compound; symmetry; system; method; remark; result; lab value
Hf2Co; I4/mcm; -; MACE-MPA-0 (machine-learned potential); -; volume 17.8 Å³/atom; -
Pb3Sn2SeTe4; I4mm, No. 107; +2.4% axial strain along [100] at fixed cross-section; MS-B86bl; -; computed band gap 0.27 eV; -
Y2TeS; R-3m; -; GGA-PBEsol; -; "resistivity times mean free path, ρλ (in the basal plane) 30.48 10⁻¹⁶ Ω m²; Poisson's ratio (Hill average) 0.291; longitudinal speed of sound in a polycrystal 4.809 km/s; transverse speed of sound in a polycrystal 2.612 km/s; elastic Debye temperature 300.5 K"; -
Li2TiSe3; Imm2, No. 44; -; optB88-vdW; doubtful; hole mass (harmonic mean over directions) 1.497 m_e; -
WMn2Ga; P4/mmm; -; MACE-MPA-0 (machine-learned potential); -; highest zone-centre vibration of the computed cell 230.8 cm⁻¹; -
Al6P2AsSb3; P3m1, No. 156; -; AM05; -; formation energy -0.21 eV/atom; -
B4N2AsP; Pm, No. 6; 4.5 GPa; r2SCAN meta-GGA; -; density of states within about 0.2 eV of the Fermi level 0.015 states/eV per atom; -
ordered W0.5Mo0.5Ru2Cu; Amm2, No. 38; -; r2SCAN meta-GGA; -; "electron-phonon coupling constant λ 0.584; electrons' mean free path at 300 K 2.620 nm"; -
Ca6GeO8; Fm-3m, No. 225; -; HLE17; doubtful; hole mass (harmonic mean over directions) 1.702 m_e; -
ordered PbS0.25Se0.5Te0.25; R3m, No. 160; 1.5 GPa; GGA-PBEsol; -; lowest optical phonon at the zone centre (negative if imaginary) 40.46 cm⁻¹; -
Ba2Au4ZnGaIn2; C222; -; MACE-MPA-0 (machine-learned potential); -; lowest optical phonon at the zone centre (negative if imaginary) 25.18 cm⁻¹; -
ordered NbAs0.25P0.75; Pmm2, No. 25; (001) in-plane biaxial strain of -4.5%; GGA-PBEsol; -; lowest optical phonon at the zone centre (negative if imaginary) 73.95 cm⁻¹; -
TaNbPd; P4/nmm; -; HSE06 hybrid DFT; -; density of states within about 0.2 eV of the Fermi level 0.600 states/eV per atom; -
wurtzite zinc monoxide; P6_3mc, No. 186; (10-10) in-plane biaxial strain of -2%; HSE06 hybrid DFT; -; volume 11.7 Å³/atom; unstrained ZnO (P63mc): volume 11.90 Å³/atom (298 K, diffraction)
ordered In0.625Al0.375N; Cm, No. 8; -; HSE06 hybrid DFT; -; volume 13.4 Å³/atom; -
ordered Ta3Se0.5S0.5; Pm-3, No. 200; -; GGA-PBEsol; doubtful: the cell and its end members may not have kept one structure; energy of mixing from Ta3Se and Ta3S in the Pm-3n structure 6.523 meV/atom; -